Al₂GaIn₂N₅ [R3m], under uniaxial strain of +2% in the [1-100] direction, other dimensions fixed by DFT-HSE06 => calculated bandgap 1.9 eV
Al₃NiPt₂ [R3m], ε_biax = -0.5% in the (11-20) plane by DFT-PBEsol => lowest zone-center optical phonon frequency (negative if imaginary) 68.51 cm^-1
InPS₃Se [P1], -3% [001] uniaxial strain by N12 => calculated bandgap 2.3 eV
Ge₆HfTaTi [P2] by DFT-PBEsol => enthalpy of formation -0.5 eV atom⁻¹
Ge3Si [P3m1], -1% biaxial strain in the (0001) plane by AM05 (remark: doubtful: the gap is so narrow that the bands may be crossed or inverted) => calculated bandgap 0.1 eV
Fe₇MnN₂ [I4/mmm] by DFT-r2SCAN (remark: not the ground state) => c lattice constant 7.800 Å, ρ 7.073 g/cm^3
CsRbLi2Te2 [P4mm] by evGW0@PBEsol => calculated bandgap 3.6 eV
SiSn [C2/c] by DFT-PBEsol => maximum zone-centre vibrational frequency of the computational cell 472.7 cm^-1
1T-ZrTe2 [P-3m1], +2% uniaxial strain along [11-20] by DFT (LDA) => calculated bandgap 0.0 eV
β-tellurium(VI) oxide, under uniaxial strain of +3% in the [0001] direction, other dimensions fixed by DFT-HSE06 => calculated bandgap 2.5 eV; vs experiment: unstrained TeO3 (R-3c): optical gap 3.1 eV (at an unstated temperature, by diffuse reflectance)
CsNbRb₂Se₃Te [Cm], +1% [010] uniaxial strain by DFT-r2SCAN => strain energy per atom 0.180 meV per atom, axial stress under uniaxial loading (tensile positive) 0.141 GPa
C₂HfN₂Ta₃ [P3m1] by DFT-r2SCAN => ρ(300 K) 60 μΩ-cm
Ga₂In₂STe₃ [P3m1], ε_biax = +3% in the (0001) plane by HSE06+D3(BJ) => volume per atom 30 Å³/atom
Ca₂GeO₆Si [Fm-3m] by r²SCAN+D3(BJ) => average ε_∞ 3.696, isotropically averaged refractive index n(λ → ∞) 1.923, birefringence Δn (n_e − n_o) 0.000
AgBiCaSr [F-43m] by DFT-r2SCAN => enthalpy of formation -0.7 eV atom⁻¹
LiIn2BiS2 [I-4m2] by DFT-r2SCAN => volume per atom 27 Å³/atom